Simulation summary

## In2GaTe2Se (space group Immm), -1.5% uniaxial strain along [010]
PET-MAD-S 1.6 (machine-learned potential) results
strain energy Es: 1.597 meV atom⁻¹
σ (uniaxial, tension positive): -1.259 GPa

## magnetite (Fe3O4) (space group Fd-3m, no. 227), -2% uniaxial strain parallel to [001]
PBEsol results
magnetization M: 0.57 Bohr magnetons per atom
experiment: unstrained Fe3O4 (spinel, Fd-3m): saturation moment per atom = 0.6 μB (from saturation magnetisation)

## hexagonal BN
LDA results
average volume per atom: 8.8 Å^3/atom
experiment: volume = 9.04 Å³/atom (diffraction)

## rhombohedral gallium aluminum oxide (GaAlO3) (space group R3c, no. 161), +1.5% biaxial strain parallel to (10-10)
PBE results
computed minimum direct band gap: 3.809 eV
experiment: GaAlO3 (alloy, R-3c): band gap = 6.45 eV (film, XPS energy-loss onset)

## TiVO4 (space group I-4m2), +2.25% biaxial strain in the (110) plane
PBEsol results
magnetization M: 0.16 Bohr magnetons per atom

## trigonal Pb2SnSeTe2 (space group P-3m1, no. 164), +2.4% uniaxial strain parallel to [11-20]
r2SCAN results
average lateral strain: -0.712 %

## orthorhombic ordered W0.25Mo0.75S2 (space group Imm2, no. 44)
PBE+D3(BJ) results
average volume per atom: 17.3 Å^3/atom

## rhombohedral AsScSe2Te (space group R3m, no. 160)
r2SCAN+D3(BJ) results
computed minimum direct band gap: 0.484 eV

## Co5Cu3 (space group Fmm2)
PBEsol results
length of lattice vector a: 4.928 Å
b lattice parameter: 8.137 Å
c lattice constant: 8.579 Å
volumetric mass density: 9.372 g/cc
average distance from each atom to its closest neighbor: 2.453 Å
shortest Cu nearest-neighbour distance: 2.452 Å

## cubic intermetallic LiIrAl2 (space group Fm-3m, no. 225)
PET-OMat-S (machine-learned potential) results
E_form: -0.74 eV/atom

## monoclinic hafnium selenide (HfSe2) (space group P21/c, no. 14)
LDA results
average volume per atom: 21.7 Å^3/atom

## trigonal Zr2TaC2N (space group P3m1, no. 156)
PBEsol results
N(E) within ~0.2 eV of EF: 0.302 states/eV per atom
Drude plasma energy ħω_p averaged over directions: 5.406 eV
in-plane Drude plasma frequency: 5.597 eV
unscreened plasma frequency along c: 5.002 eV
bulk resistivity × MFP, directional mean: 11.40 10⁻¹⁶ Ω m²
basal-plane ρλ: 10.65 10⁻¹⁶ Ω m²

## fcc Pd
LDA results
average volume per atom: 14.2 Å^3/atom
experiment: volume = 14.75 Å³/atom (diffraction)

## tetragonal intermetallic W2NiAl5 (space group P4/mmm, no. 123)
PBE results
N(E) within ~0.2 eV of EF: 0.564 states/eV per atom
degree of spin polarisation around EF: -23.53 %
maximum local spin moment: 0.150 μB

## jadeite (NaAlSi2O6) (space group C2/c), +1.5% biaxial strain in the (001) plane
PBE+D3(BJ) results
effective mass of electrons: 0.44 m_e

## Pt4S3Se5 (space group P3m1), P3m1 order with 38% unlike pairs
LDA results
remark: doubtful: it includes the strain energy of another functional's geometry
energy measured from that of the P3m1 ordering with an unlike-pair fraction of 25%: 0.083 meV atom⁻¹

## rhombohedral intermetallic PtNiCu3 (space group R3m, no. 160), +1% biaxial strain parallel to (0001)
PBEsol results
length of lattice vector a: 2.635 Å
c lattice constant: 30.62 Å
volumetric mass density: 12.02 g/cc
average distance from each atom to its closest neighbor: 2.507 Å
shortest Pt nearest-neighbour distance: 2.620 Å
d_max from Pt to its first coordination shell: 2.652 Å

## LuNbO4 (space group P-4m2), at 4 GPa
PBE results
computed band-gap energy: 1.32 eV

## trigonal Zn2Cd2Se2TeS (space group P31m, no. 157)
PBE+D3(BJ) results
remark: doubtful: it includes the strain energy of another functional's geometry
E_form: -0.60 eV/atom

## orthorhombic calcium fluoride (CaF2) (space group Pmc21, no. 26), under +1.12% shear between [100] and [010]
GW (G0W0 from PBE) results
computed band-gap energy: 10.01 eV
experiment: unstrained CaF2 (Fm-3m): band gap = 12.2 eV

## α′-Ag3In (space group Pm-3m)
PBE+D3(BJ) results
average electron speed at the Fermi level: 12.14 10⁵ m/s

## AgAlS2 (space group P3m1), +2% uniaxial strain along [1-100]
PET-MAD-S 1.6 (machine-learned potential) results
strain energy Es: 2.018 meV atom⁻¹
σ (uniaxial, tension positive): 1.639 GPa

## monoclinic Ga5InP3As3 (space group Pm, no. 6), -1.5% uniaxial strain parallel to [100]
MACE-MPA-0 (machine-learned potential) results
strain energy Es: 1.607 meV atom⁻¹
σ (uniaxial, tension positive): -1.468 GPa

## trigonal magnesium cadmium zinc oxide (MgCd2ZnO4) (space group P3m1, no. 156)
SevenNet-l3i5 (machine-learned potential) results
E_form: -1.47 eV/atom

## monoclinic ordered Ge0.25Si0.75 (space group C2/m, no. 12), P = 4 GPa
r2SCAN results
average volume per atom: 19.9 Å^3/atom

## tetragonal silver gallium telluride (AgGaTe2) (space group I-42d, no. 122)
PBE+D3 results
bulk modulus K: 46 GPa
experiment: bulk modulus = 35.7 GPa (chalcopyrite)

## tetragonal ruthenium iridium silicide (RuIrSi4) (space group P4/mmm, no. 123)
PBEsol results
E_form: -0.42 eV/atom

## PbAl2ZrO6 (space group R32)
PBEsol results
computed minimum direct band gap: 2.862 eV

## TaAl2 (space group Cmmm)
r2SCAN results
volumetric mass density: 8.174 g/cc
average distance from each atom to its closest neighbor: 2.719 Å
length of lattice vector a: 3.912 Å
b lattice parameter: 12.30 Å
c lattice constant: 3.968 Å
average distance from the Ta site to its 10 nearest neighbors: 2.791 Å

## tetragonal Zr2NSe (space group P4/mmm, no. 123)
PBE results
average volume per atom: 16.6 Å^3/atom

## Pb5ZnS5Se (space group P2)
PBEsol results
E_form: -0.48 eV/atom

## 8H-ZnS
RPBE+D3 results
hole eff. mass (directional harmonic avg.): 0.419 m_e
experiment: ZnS (phase not stated): hole mass = 0.59 m_e